DFT results

(110)-oriented Ta₂MnFe surface (space group Fm-3m), 6.4 Å thick layer by r²SCAN+rVV10 -> DOS within ~0.2 eV of EF 0.851 states/eV per atom, spin polarization near the Fermi level -4.22 %, largest local spin magnetic moment μ_spin 3.085 μ_B
C40 NbSi2 (space group P6222), (0001) surface, 6.6 Å film by LDA -> DOS within ~0.2 eV of EF 0.919 states/eV per atom
RhPt₃ (space group R-3m) by r²SCAN+SOC -> DOS within ~0.2 eV of EF 1.643 states/eV per atom, average electron speed at the Fermi level 3.427 10⁵ m/s
(110)-oriented Zr₅Ru₄Cu surface (space group P4/mmm), 9.1 Å thick layer by HSE06 -> DOS within ~0.2 eV of EF 0.614 states/eV per atom
(010)-oriented Sc₆GeSe₂S₃ surface (space group C2/m), 11.2 Å thick layer by HSE06 -> DOS within ~0.2 eV of EF 0.361 states/eV per atom
Ba2Al (space group C2/m), (010) surface, 4.5 Å film by PBEsol -> DOS within ~0.2 eV of EF 1.886 states/eV per atom
AgCu (space group P2₁/m) by GAM -> DOS within ~0.2 eV of EF 0.265 states/eV per atom
B27 FeB by LDA -> DOS within ~0.2 eV of EF 0.807 states/eV per atom, spin polarization near the Fermi level -77.53 %, largest local spin magnetic moment μ_spin 1.165 μ_B [experimental value: ordered moment = 1.1 μB (for Fe, 4 K, magnetisation)]
(001)-oriented Ag₂Zn₈Ga surface (space group C2/m), 12.7 Å thick layer by HISS -> DOS within ~0.2 eV of EF 0.224 states/eV per atom
Pd3Ag (space group Pm-3m) by PBEsol -> DOS within ~0.2 eV of EF 1.030 states/eV per atom
(010)-oriented Fe₂NiB surface (space group Pnma), 9.8 Å thick layer by r2SCAN -> DOS within ~0.2 eV of EF 0.588 states/eV per atom, spin polarization near the Fermi level -46.26 %, largest local spin magnetic moment μ_spin 2.836 μ_B
(100)-oriented MoMn₂B₄ surface (space group Immm), 6.0 Å thick layer by HISS -> DOS within ~0.2 eV of EF 0.219 states/eV per atom, spin polarization near the Fermi level -4.91 %, largest local spin magnetic moment μ_spin 3.529 μ_B
Zr2CoGe (space group P21/m) by WC -> DOS within ~0.2 eV of EF 0.974 states/eV per atom
(001)-oriented beta-LiSn surface (space group I4₁/amd), 10.7 Å thick layer by HSE06 (remark: doubtful) -> DOS within ~0.2 eV of EF 0.363 states/eV per atom
(010)-oriented Au₂GaTe₃ surface (space group Cc), 6.6 Å thick layer by r2SCAN -> DOS within ~0.2 eV of EF 0.466 states/eV per atom
Au₃In₄Sn₂ (space group I-4m2) by HSE06 (remark: doubtful) -> DOS within ~0.2 eV of EF 0.280 states/eV per atom
Ti6NiAs2, (10-10) film, about 12 Å thick (on the ordered crystal's own axes), with Hf for the outermost Ti by HSE06 -> DOS within ~0.2 eV of EF 0.449 states/eV per atom, spin polarization near the Fermi level -0.79 %, largest local spin magnetic moment μ_spin 0.465 μ_B
LaPtGe₃ (space group I4mm) by PBEsol -> DOS within ~0.2 eV of EF 0.264 states/eV per atom, polycrystalline shear modulus in the Voigt-Reuss-Hill approximation 42.04 GPa, aggregate Young's modulus Y (VRH) 111.5 GPa, elastic tensor component C11 158.8 GPa, elastic tensor component C12 87.37 GPa, elastic tensor component C13 79.38 GPa
Nb2Cu (space group I4/mcm), (101) surface, 7.6 Å film by r2SCAN -> DOS within ~0.2 eV of EF 1.198 states/eV per atom
(10-10)-oriented NiAs-type AlP surface (space group P6₃/mmc), 12.4 Å thick layer by r2SCAN -> DOS within ~0.2 eV of EF 0.136 states/eV per atom
Nb3Se2 (space group I4/mmm), sheet, 2 layers by LDA -> DOS within ~0.2 eV of EF 0.388 states/eV per atom
(010)-oriented ScZr₄In surface (space group Cmmm), 14.1 Å thick layer by WC -> DOS within ~0.2 eV of EF 1.542 states/eV per atom
(11-20)-oriented V₄InGaC₂ surface (space group P-6m2), 5.9 Å thick layer by r²SCAN+rVV10 -> DOS within ~0.2 eV of EF 0.527 states/eV per atom
(001)-oriented VW surface (space group Imma), 4.3 Å thick layer by PBEsol -> DOS within ~0.2 eV of EF 1.477 states/eV per atom
(100)-oriented Co₂ZrGe₂ surface (space group I4/mmm), 7.5 Å thick layer by HSE06 -> DOS within ~0.2 eV of EF 0.433 states/eV per atom
In₃Se₂ (space group R-3m) by r2SCAN -> DOS within ~0.2 eV of EF 0.236 states/eV per atom
(101)-oriented Sc₃PdNi₂ surface (space group P4/mmm), 12.0 Å thick layer by rMS-RPBEl -> DOS within ~0.2 eV of EF 0.704 states/eV per atom
(11-20)-oriented Hf₂S₃ surface (space group R-3), 12.1 Å thick layer by HISS -> DOS within ~0.2 eV of EF 0.211 states/eV per atom
(100)-oriented CaZn₃Ga surface (space group I4mm), 6.3 Å thick layer by r2SCAN -> DOS within ~0.2 eV of EF 0.527 states/eV per atom
θ-CuGa₂ by v2-sregTM -> DOS within ~0.2 eV of EF 0.250 states/eV per atom, average electron speed at the Fermi level 11.24 10⁵ m/s
(110)-oriented L21 ScCu₂Al surface, 8.7 Å thick layer by HSE06 -> DOS within ~0.2 eV of EF 0.360 states/eV per atom
YTi₂Rh₂ (space group I4/mmm) by HSE06 -> DOS within ~0.2 eV of EF 0.809 states/eV per atom